At the HSE06 level, Zn2AsBr (11-20) [R3m, #160] (10.1 Å film) shows a theoretical smallest direct gap of 1.679 eV.
At the HSEsol level, a 2D sheet of ordered Hf0.5Ti0.5S2 [P2/m, #10] (2 layers) (remark: doubtful: the step to a band edge, which was taken from another method's bands, may not hold here) shows a theoretical smallest direct gap of 1.010 eV.
At the PBEsol level, the (100) surface of MgGeO3 (magnesium metagermanate) [C2/m, #12] (21.3 Å film) shows a theoretical smallest direct gap of 2.169 eV. When bulk MgGeO3 (Pbca) is measured, the optical gap is 5.68 eV (polycrystal, 295 K, diffuse reflectance).
According to HSE06@PBE, the (010) surface of SnSi2 (tin silicide) [Imm2, #44] (18.6 Å film, hydrogen-capped) has a theoretical smallest direct gap of 1.066 eV.
At the PBEsol level, a (110) film of Si2N2O (about 9 Å thick, with P for the outermost N) shows a theoretical smallest direct gap of 1.957 eV.
According to HSE06@PBE, the (010) surface of Ge5STe4 [Cm] (8.1 Å film) (remark: doubtful) has a theoretical smallest direct gap of 1.088 eV.
According to PBE, the (110) surface of AlSb [F-43m] (15.4 Å film) has a theoretical smallest direct gap of 1.283 eV. In the lab, bulk AlSb (zincblende, F-43m) shows a smallest direct gap of 2.39 eV (0 K).
According to r2SCAN, ordered Sc0.5Al0.5N [P3m1, #156] has a theoretical smallest direct gap of 3.571 eV.
According to PBE, Ga2PAs [P3m1] has a theoretical smallest direct gap of 0.857 eV. In experiments on GaP0.5As0.5 (alloy, F-43m), the smallest direct gap is 2.04 eV (polycrystal, 1e+17 carriers per cm³, 300 K, electroreflectance).
According to PBEsol, the (010) surface of Pb2Bi2Te5 (lead bismuth telluride) [Cm, #8] (9.5 Å film) has a theoretical smallest direct gap of 0.325 eV.
At the PBEsol level, BCT-zinc(II) oxide (100) (5.5 Å film) shows a theoretical smallest direct gap of 1.374 eV. In the lab, bulk ZnO (P63mc) shows a band gap of 3.4 eV (0 K).
At the r2SCAN level, SrBiO2I [Cmcm, #63] shows a theoretical smallest direct gap of 3.761 eV.
According to HSE06@PBE, a 2D sheet of ordered GaTe0.5Se0.5 [P63mc, #186] (4 layers) has a theoretical smallest direct gap of 0.998 eV. Experimentally, GaTe0.5Se0.5 (alloy, monoclinic, C2/m) has a band gap of 1.8 eV (nanostructure, photoluminescence).
At the BLYP level, the (010) surface of MgV2O6 (magnesium metavanadate) [C2/m, #12] (5.2 Å film) shows a theoretical smallest direct gap of 2.508 eV.
According to PBE+D3(BJ), a 2D sheet of Mg2SiSe6S [R3, #146] (1 layer) has a theoretical smallest direct gap of 0.792 eV.
At the HSE06 level, OsSe2 [Pnnm] shows a theoretical smallest direct gap of 1.181 eV.